Simulation summary

With PBEsol, we obtain for neutral V_Mo (next to 8 W) in intermetallic W₂Mo₅ in I4/mmm, #139 (35-atom cell, Mo-rich growth conditions) an energy of formation of 3.55 eV.
With v2-sregTM, we obtain for In₂GaAs₂Sb(10-10) surface in P-3m1, #164 (10.2 Å thick film) (remark: doubtful) a N(E) within ~0.2 eV of EF of 0.331 states/eV per atom.
With PBEsol, we obtain for intermetallic BaMgZn₂Ga₂(11-20) surface in P-3m1, #164 (4.4 Å thick film) a surface energy per unit area of 0.79 J/m².
With HSE06, we obtain for the (010) surface of K2SrCd2O4 in C2/m (7.4 Å film) an average nearest-neighbor distance ⟨dNN⟩ of 2.221 Å, a distance between the top and bottom atomic planes of the slab of 5.519 Å and a shortest interatomic contact of 1.995 Å.
Calculations on Tl₄Cr₂F₂ICl₅ in C2/m, #12 with r2SCAN yield an enthalpy of formation of -1.48 eV atom⁻¹.
Calculations on Pt_Nb in rhombohedral LiNbO₃ in R3c, #161 (1/8 substitution) with GAM yield a net magnetic moment of the simulation cell (spin only) of 1 μ_B and a maximum atom-resolved spin moment of 0.309 μ_B.
With LDA, we obtain for intermetallic V₂Co₂Zn(100) surface in P4/mbm, #127 (10.1 Å thick film) a net magnetization of 0.21 Bohr magnetons per atom.
Calculations on intermetallic PtCu₈(001) surface in I4/mmm, #139 (7.3 Å thick film) with HSE06 (remark: doubtful: it includes the strain energy of another functional's geometry) yield a surface energy per unit area of 1.45 J/m².
Calculations on CsLiGeF6 in C2 with TASK yield a strong-absorption edge at α = 10 × 10⁴ cm⁻¹ of 9.753 eV, a spectral reflectance at 589 nm of 2.081 %, a 589 nm refractive index of 1.337, an extinction coefficient k at 589 nm of 0.000, a 193 nm refractive index of 1.387 and an extinction coefficient k at 193 nm of 0.000.
Calculations on Sn_B in Mg₃BN₃ in P4/mmm, #123 (1/4 substitution) with HSEsol yield a calculated largest energy gap near the Fermi level of 0.448 eV, a calculated E_LUMO − E_HOMO of 0.043 eV, a net magnetic moment of the simulation cell (spin only) of 0.998 μ_B and a maximum atom-resolved spin moment of 0.153 μ_B.
In experiments on In3Al2P5 (alloy, P63mc), the band gap is 2.23 eV (nanostructure, 300 K, photoluminescence). Calculations on Sn substituting for Al (site 1 of 2) in In3Al2P5 in Cm (1 in 6) with SCAN0 (remark: doubtful: the k-mesh, or the interpolation on it, may be too coarse) yield a calculated largest energy gap near the Fermi level of 0.914 eV, a net magnetic moment of the simulation cell (spin only) of 1 μ_B and a maximum atom-resolved spin moment of 0.159 μ_B.
Calculations on Y2Co2IrRh in C2/m with PBEsol (remark: not the ground state) yield an enthalpy of formation of -0.51 eV atom⁻¹.
With HSE06+D3(BJ), we obtain for a two-dimensional crystal of SnGeBi₄Se₈ in Cm, #8 (1 ML) (remark: doubtful) an E_vac − E_VBM of 6.01 eV.
Calculations on P substituting for Si (site 5 of 5) in Sn5Ge2Si5 in P3m1 (1 in 15) with PBEsol yield a ΔE_sub of 0.34 eV.
With r2SCAN, we obtain for a (010) slab of RaSrCdSb₂ (radium strontium cadmium antimonide) in Cmc2₁, #36 (9.4 Å thick film) an E_vac − E_VBM of 2.48 eV.
With r2SCAN, we obtain for intermetallic CaZn₂Sn₂ in I4/mmm, #139 a cell parameter a of 4.524 Å, a unit-cell parameter c of 11.38 Å, a crystal density of 5.818 g/cm^3, an average nearest-neighbor distance ⟨dNN⟩ of 2.752 Å and a shortest interatomic contact of 2.367 Å.
With HSE06, we obtain for the (101) surface of RhIn2 in I4/mcm (10.7 Å film) (remark: doubtful: it includes the strain energy of another functional's geometry) a surface energy per unit area of 0.91 J/m².
Calculations on intermetallic AgCu₃In(001) surface in P-1, #2 (6.1 Å thick film) with HSE06 yield an E_vac − EF of 3.99 eV.
With HSE12, we obtain for intermetallic Ba₂Pt₄InSn(10-10) surface in P-3m1, #164 (12.0 Å thick film) a calculated band-gap energy of 0.00 eV.
With vdW-DF-cx, we obtain for neutral V_Se in HfH₂Se₂ in P-1, #2 (calculated in a cell of 35 atoms) (remark: doubtful) a net magnetic moment of the simulation cell (spin only) of 0.261 μ_B and a maximum atom-resolved spin moment of 0.037 μ_B.
Calculations on the (010) surface of FrRbO4 in C2/m (8.5 Å film) with HSE06 (remark: doubtful: it includes the strain energy of another functional's geometry) yield a surface energy per unit area of 0.04 J/m².
With PBEsol, we obtain for Cs₂AuCuSe₂ (cesium gold copper selenide) in C2/m, #12 a cell parameter a of 15.45 Å, a unit cell dimension b of 5.392 Å and a unit-cell parameter c of 5.306 Å.
Calculations on neutral V_Rh (site 1 of 3) in La₂Rh₄AgAs₃ (lanthanum rhodium silver arsenide) in P-4m2, #115 (calculated in a cell of 30 atoms) with r2SCAN yield an average nearest-neighbor outward relaxation at the defect site of -0.079 Å and a maximum host-atom displacement Δr_max of 0.155 Å.
With HSEsol, we obtain for intermetallic Rh₇Co₂ in P-31m, #162 (remark: not the ground state) a N(E) within ~0.4 eV of EF of 0.717 states/eV per atom, a spin polarization ratio near the Fermi energy of -18.18 % and a maximum atom-resolved spin moment of 2.427 μ_B.